Computed values

compound; symmetry; system; observed; functional; valence band maximum below the vacuum level [eV]
(100) BaHfTe₃ surface; No. 62; film thickness 4.0 Å; -; GGA-PBEsol; 4.6
In₂SeS; No. 11; nanosheet, 1L; -; HSE06@PBE; 6.0
(0001) A-type yttria surface; -; film thickness 11.8 Å; -; GGA-PBE; 6.3
(110) NaCl-type cesium iodide surface; -; film thickness 5.4 Å; CsI (Pm-3m): ionisation energy 6.4 eV (photoemission threshold); PBE+D3(BJ); 5.4
AgBiCl₄; -; nanosheet; -; HSE06@PBE; 7.4
NbSeSBr₂; No. 2; nanosheet, 1L; -; LDA; 5.3
zinc-blende GaSb; F-43m; (110) surface, 17.3 Å film; ionisation energy 4.91 eV ((110) face); GGA-PBEsol; 4.5
K4NaCl5; C2/m; (100) surface, 19.1 Å film; -; PBE+D3(BJ); 4.8